Computed values

1. Ba2BiTaO6 in Pmm2: HSE06@PBE calculated electronic band gap 3.03 eV; vs experiment: Ba2BiTaO6 (R-3): band gap 3.2 eV (film, 40 nm, optical absorption)
2. rhombohedral PbSnI6 in R3, No. 146: PBE+D3(BJ) calculated electronic band gap 0.59 eV
3. CaCu5-type YCu5, -1.5% biaxial strain parallel to (0001): revTPSS calculated electronic band gap 0.00 eV
4. In4GaSb3As2 in Imm2, on the lattice of In4GaSb3P2: SCAN calculated electronic band gap 0.00 eV